{"formula": "Mg3Sn", "case": "(0001) film, about 13 Å thick", "xc": "PBEsol", "cell length a [Å]": 6.266, "avg. NN distance r_NN [Å]": 3.096, "distance between the outermost atomic planes [Å]": 10.34}
{"formula": "AlGa₃Sc₂N₆", "sg": "P3m1, no. 156", "xc": "PBEsol", "cell length a [Å]": 3.045, "unit cell dimension c [Å]": 14.70}
{"formula": "Al₂GaSb₃", "sg": "P3m1, no. 156", "xc": "PBEsol", "cell length a [Å]": 4.345, "unit cell dimension c [Å]": 10.63, "density [g/cm3]": 4.672, "avg. NN distance r_NN [Å]": 2.656, "closest atom–atom distance [Å]": 2.647}
{"formula": "Fe₂LaSrO₆", "sg": "R32, no. 155", "xc": "PBEsol", "cell length a [Å]": 5.377, "unit cell dimension c [Å]": 13.12}
{"formula": "HfSn2S6", "sg": "C2/m", "xc": "PBE+D3(BJ)", "cell length a [Å]": 19.05, "cell length b [Å]": 3.640, "unit cell dimension c [Å]": 5.809, "density [g/cm3]": 5.015, "avg. NN distance r_NN [Å]": 2.559, "cell angle beta (conventional cell) [degrees]": 91.23}
{"formula": "NbHfN₂", "sg": "P-6m2, no. 187", "case": "O substitutional on N (O_{N}), 1-in-18 replacement", "xc": "PBEsol", "cell length a [Å]": 3.018, "unit cell dimension c [Å]": 5.511, "average of the 6 shortest interatomic distances from the doping site [Å]": 2.260, "relative change in volume per atom [%]": 0.145}
{"formula": "AlGa₃In₂Sb₆", "sg": "P1, no. 1", "case": "Te substitutional on Sb (Te_{Sb}) (site 5 of 6), 1-in-12 replacement", "xc": "r2SCAN", "cell length a [Å]": 4.493, "cell length b [Å]": 7.744, "unit cell dimension c [Å]": 11.76, "average of the 4 shortest interatomic distances from the doping site [Å]": 2.837, "relative change in volume per atom [%]": 1.627}
{"formula": "monoclinic calcium carbide-II", "xc": "r2SCAN", "cell length a [Å]": 6.607, "cell length b [Å]": 4.170, "unit cell dimension c [Å]": 7.344, "lab value": "a = 6.6, b = 4.19, c = 7.31 Å (83 K, on the paper's own axes)"}